| Crystal | Symmetry | Case | Theory | Remark | Result | experimental value |
|---|---|---|---|---|---|---|
| Ba₆SrZr(BO₃)₆ | R3̄, #148 | - | r²SCAN | - | 1D u_rms(Ba) at 0 K 0.038 Å; 1D u_rms(Sr) at 0 K 0.041 Å; 1D u_rms(Zr) at 0 K 0.034 Å; 1D u_rms(B) at 0 K 0.054 Å; 1D u_rms(O) at 0 K 0.062 Å | - |
| CsKSiSeS₂ | C2/m, #12 | - | r2SCAN+rVV10 | - | rms displacement of Si along the a axis at 298 K 0.127 Å; r.m.s. amplitude of vibration of silicon parallel to the b axis at 298 K 0.129 Å; rms displacement of Si along c at 298 K 0.141 Å; rms displacement of Se along the a axis at 298 K 0.134 Å; r.m.s. amplitude of vibration of selenium parallel to the b axis at 298 K 0.206 Å; rms displacement of Se along c at 298 K 0.140 Å | - |
| NaEuCu2F8 | I422 | at 300 K | r²SCAN | - | phonon frequency at 50% of cumulative κ_lat (grain size 100 nm) 54 cm⁻¹; phonon frequency at 90% of cumulative κ_lat (grain size 100 nm) 184 cm⁻¹ | - |
| melilite-type distrontium zinc disilicate | - | - | r²SCAN | - | total (electronic + ionic) dielectric constant 8.2 | static permittivity = 8.4 (polycrystal, microwave measurement) |
| Y₂P₄O₁₃ | C222₁, #20 | - | r²SCAN | signs depend on the cell's orientation | d14 (SHG) -0.04 pm/V | - |
| SnSe₂ (tin(IV) selenide) | Fd3̄m, #227 | T = 300 K | r2SCAN+rVV10 | - | phonon frequency at 50% of cumulative κ_lat (grain size 100 nm) 45 cm⁻¹; phonon frequency at 90% of cumulative κ_lat (grain size 100 nm) 139 cm⁻¹ | - |
| BaMn(SO4)2 | R-3 | - | r2SCAN+U | - | average phonon frequency of the Ba atoms 89 cm⁻¹; average phonon frequency of the Mn atoms 179 cm⁻¹; average phonon frequency of the S atoms 684 cm⁻¹; average phonon frequency of the O atoms 502 cm⁻¹ | - |
| Sr₅CaAl₂O₈F₂ | Fmm2, #42 | - | r²SCAN | - | refractive index for polarisation parallel to the a-axis 1.791; nb 1.785; n (E ∥ c) 1.791 | - |
| Co₅Ga | C2/m, #12 | - | PBEsol | - | electronic mean free path λ at T = 300 K weighted by contribution to the current 25 nm; conductivity spin polarization (σ_maj − σ_min)/(σ_maj + σ_min) 90 % | - |
| K2NiF4-type C2S | I4/mmm, #139 | - | r²SCAN | without LO-TO splitting | highest optical phonon frequency at Γ 742 cm⁻¹ | - |
| β-BaZr(PO₄)₂ | - | - | r²SCAN | - | bulk modulus 65 GPa | - |
| Zn2TeSe | P3m1 | - | r2SCAN+rVV10 and r2SCAN | - | maximum longitudinal piezoelectric stress coefficient 0.13 C m⁻²; maximum longitudinal piezoelectric coefficient d33* 2.6 pC/N; largest shear piezoelectric strain coefficient 5.2 pC/N; absolute value of the hydrostatic piezoelectric charge coefficient 0.0 pC/N; piezoelectric voltage constant g33 maximized over crystal orientation 30.3 mV m/N; largest squared thickness coupling factor 0.2 % | - |
| Rb₃Sb₂Br₉ | P3̄m1, #164 | n-type conduction | r2SCAN with spin–orbit coupling | - | maximum power factor per unit relaxation time (PF/τ) at 300 K 11 ×10¹⁰ W/(m K² s); maximum power factor per unit relaxation time (PF/τ) at 600 K 20 ×10¹⁰ W/(m K² s); maximum power factor per unit relaxation time (PF/τ) at 900 K 25 ×10¹⁰ W/(m K² s) | - |
| Rh2Al9 | P21/c | at 600 K | r²SCAN | - | heat-carrier mean free path (median) 12 nm; κ-weighted median phonon speed 3.8 km s⁻¹; median relaxation time of heat-carrying phonons 2.6 ps | - |
| Ba2AlH7 | C2/c | electrons | r2SCAN with spin–orbit coupling | - | absolute Seebeck coefficient S(T = 600 K) at doping level N = 1e+18 cm⁻³ -687 μV K⁻¹; absolute Seebeck coefficient S(T = 600 K) at doping level N = 1e+19 cm⁻³ -489 μV K⁻¹; absolute Seebeck coefficient S(T = 600 K) at doping level N = 1e+20 cm⁻³ -293 μV K⁻¹; absolute Seebeck coefficient S(T = 600 K) at doping level N = 1e+21 cm⁻³ -109 μV K⁻¹ | - |
| SnIrS | P2₁/c, #14 | - | HSE06 with spin–orbit coupling | - | electrical conductivity per relaxation time σ/τ of the undoped material in its most conductive direction at 600 K 0.0083 ×10¹⁸ per Ω m s; electrical conductivity per relaxation time σ/τ of the undoped material in its most conductive direction at 900 K 0.16 ×10¹⁸ per Ω m s; second-highest principal conductivity over scattering time at 600 K without doping 0.0052 ×10¹⁸ per Ω m s; second-highest principal conductivity over scattering time at 900 K without doping 0.091 ×10¹⁸ per Ω m s; undoped electrical conductivity over relaxation time along the third principal axis at 600 K 0.0026 ×10¹⁸ per Ω m s; undoped electrical conductivity over relaxation time along the third principal axis at 900 K 0.047 ×10¹⁸ per Ω m s | - |